Calculated properties

(100) CsSr₃Mg₇Al₉N₁₆ surface (P1, No. 1); r²SCAN (remark: may be polar); surface formation energy 1.2 J/m²
barium hexafluorophosphate (P4̄2₁m, No. 113); HSE06+D3; E_f -3.1 eV/atom
Cs₂SbOF₅ (Cm, No. 8); derived from HSE06, and from the study of self-trapping (r²SCAN+rVV10, with the carrier's self-interaction removed), with any spin-orbit correction; calculated band gap (including any spin-orbit correction) minus the self-trapped hole level depth 2.53 eV
Ni₁₂Cu₂Al₁₃Ge₂ (P3̄m1, No. 164); r²SCAN; total magnetic moment per atom 0.0 μB per atom
(CH₄)(S₈)₂ (P4̄, No. 81); r²SCAN+rVV10; total magnetic moment per atom 0.0 μB per atom
Sr₇Co₁₆RhO₃₂ (Pm, No. 6); r²SCAN+U; E_f -1.6 eV/atom
CaBiCoSc2I4 (R3m); r²SCAN+rVV10; total magnetic moment per atom 0.0 μB per atom
Ba₂MnWO₈ (I4̄, No. 82); HSE06; calculated bandgap 1.9 eV
Ca₂Bi₁₂Se₂₁ (R3̄, No. 148); r²SCAN+rVV10; V/N 29 Å³/atom
Cs₄SnTe₂Se₂ (Pnma, No. 62); r²SCAN; mass density 4.13 g/cc; energy above the convex hull of competing phases -19 meV/atom; E_coh 2.91 eV/atom
ordered K₀.₂₅Na₁.₇₅BaMgP₂O₈ (P1, No. 1); r²SCAN; compression modulus 87 GPa
(211) Cr₂GeO₆ surface (P4₂/mnm, No. 136); r²SCAN; surface formation energy 1.2 J/m²
GdBi30CrSe40S8 (P1); r²SCAN+rVV10 (remark: the magnetic order is undecided); largest atom-resolved magnetic moment 6.98 μ_B
molybdenum(VI) oxide (P2₁2₁2₁, No. 19); r²SCAN; calculated bandgap 2.2 eV; vs observed: MoO3 (Pnma): optical gap = 3.05 eV (approximate)
(101̄2) La₂Ni₂Se surface (P6₃/mmc, No. 194); r²SCAN; electron work function 2.5 eV
(001) Ba₄Nd₂Cu₅TaO₁₄ surface (Pmm2, No. 25); r²SCAN; surface formation energy 1.0 J/m²
Zr₈Sn₁₅TcO₄₇F (P1, No. 1); r²SCAN; calculated bandgap 0.8 eV
Ca7Zn8NiO16 (Pmn21), no spin; r²SCANh; V/N 12 Å³/atom
Na₈GdGa₆Ge₅O₂₄(CH₄)(BH₄) (P2, No. 3); r²SCAN; V/N 15 Å³/atom
gadolinia (R3̄m, No. 166); HSE06; calculated bandgap 5.0 eV; vs observed: Gd2O3 (cubic, Ia-3): band gap = 5.4 eV
Ga(OH)₂Cl (P1, No. 1); r²SCAN; E_f -1.4 eV/atom
Tl2TiF6 (P-3m1); r²SCAN; E_f -3.0 eV/atom
RbBa₂PO₃NF (P2₁/c, No. 14); r²SCAN; shear modulus G 28 GPa; E-modulus 75 GPa
delafossite AgAlO2 (R-3m); an optimally tuned hybrid (PBE-based); tuned amount of Fock exchange in the short range 31.4 %; mean-square spread of the Wannier orbital chosen for optimal tuning 1.00 Å²
La₃Zn₃As₃N₂ (P2₁/m, No. 11); r²SCAN+rVV10; compression modulus 66 GPa
Al₈C₃N₄ (R3̄m, No. 166); HSE06; E_f -0.8 eV/atom
Ac2FeAlO6 (R-3), (11-20) surface; r²SCAN+U; surface formation energy 1.4 J/m²
LiOH·H₂O (C222₁, No. 20); r²SCAN+rVV10; V/N 7 Å³/atom; vs observed: LiH3O2 (C2/m): volume = 7.59 Å³/atom (diffraction)
KPaHf₂N₄ (R3m, No. 160); r²SCAN; total magnetic moment per atom 0.0 μB per atom
(211) CuAu₂O₄ surface (I4₁/a, No. 88); r²SCAN+U+rVV10 (remark: may be polar); surface formation energy 1.5 J/m²
LuHf2Ta4N8 (Cmcm); r²SCAN; mass density 13.43 g/cc; energy above the convex hull of competing phases 136 meV/atom; E_coh 7.30 eV/atom; electronic density of states at the Fermi level N(E_F) 0.30 per eV per atom
caesium zirconate (Cmce, No. 64); r²SCAN+rVV10; total magnetic moment per atom 0.0 μB per atom